Computed values

Experimentally, C4O2S4 (P21/c) has a volume of 17.27 Å³/atom (293 K, diffraction). At the rVV10 level, C₄O₂S₄ [P2₁/c] shows a volume per atom of 16.5 Å³ per atom.